Benchmark for C4H10ClN (Pnma)

Volume
- calculated, r2SCAN+rVV10: 8.83 Å³/atom
- experiment: 9.74 Å³/atom (200 K, diffraction)